PBEsol run on GaAs, at p = 4 GPa finished: atomic volume = 21.6 Å3/atom [experiment: GaAs (F-43m) at ambient pressure: volume = 22.59 Å³/atom (diffraction)]